DFT results

Calculations on the neutral point defect V_Cr in a sheet of chromium(III) oxide chloride (CrOCl) (supercell size: 24 atoms) with vdW-DF-C09 (remark: doubtful) yield an E_vac − EF of 6.3 eV.
Calculations on BiSb3Se3Te3 (Cm) with PET-OMat-S (machine-learned potential) yield a formation energy from the elements of -0.2 eV atom⁻¹.
Calculations on the neutral point defect N_C in BaNCSCl (P21/m) (supercell size: 30 atoms) with PBEsol yield a net spin magnetization integrated over the cell of 1 Bohr magnetons and a max. atomic spin moment ms of 0.277 Bohr magnetons.
With PBE+D3(BJ), we obtain for the (11-20) surface plane of calcium hydride chloride (CaHCl) (P63/mmc) (7.7 Å thick film) (remark: doubtful: it includes the strain energy of another functional's geometry) a specific surface energy of 0.7 J/m2.
With PET-OMat-S (machine-learned potential), we obtain for the neutral point defect V_Se in ordered BeTe0.25Se0.75 (P-43m) (relative to the pure elements, supercell of 32 atoms) a defect formation enthalpy ΔHf of 4.9 eV.
Calculations on a (11-20) film of molybdenum mononitride (MoN) (ca. 9 Å thick, outermost molybdenum exchanged for titanium) with PBE yield a magnetization M of 0.1 μ_B/atom.
With LDA, we obtain for a sheet of TiSnS4 (P2/m) (2 layers) an energy of cleavage of 0.3 J/m2.
With PBE, we obtain for ordered Hf0.5Zr0.5SiO4 (I-4m2) a calculated largest eigenvalue gap in the neighborhood of the Fermi level of 4.677 eV and a calculated energy gap between occupied and unoccupied states of 4.677 eV.
Calculations on HfZrSiGeO8 (I-4m2) with MACE-MPA-0+D3(BJ) (machine-learned potential) yield a bulk modulus K of 209 GPa.
With HSEsol, we obtain for Sb2SSeTe (P21/m) a calculated lowest direct band-gap energy E_dir of 0.446 eV.
Calculations on P substituting for S (next to 3 Cd and 1 Hg) in Cd2HgS2Te (P3m1) (1 in 8) with PBEsol yield a ΔE_sub of 1.3 eV.
Calculations on the (11-20) surface plane of CuNi (P-6m2) (4.9 Å thick film) with r2SCAN (remark: doubtful) yield an E_vac − EF of 4.4 eV.
Calculations on ordered Si1.5Sn0.5C (P3m1) with PBE yield a C33 of 281.1 GPa and a C44 of 45.00 GPa.
Calculations on the (001) surface plane of Hg2P3Cl (C2/c) (11.2 Å thick film) with PBE yield a calculated lowest direct band-gap energy E_dir of 0.417 eV.
Calculations on tantalum(III) nitride (TaN) (P63/mmc) with PBE yield a V/N of 11 Å³ per atom. As measured, it has a volume of 9.89 Å³/atom (diffraction).
With PBEsol, we obtain for CdGePAs (R3m) an a of 4.074 Å and a unit-cell edge length c of 20.22 Å.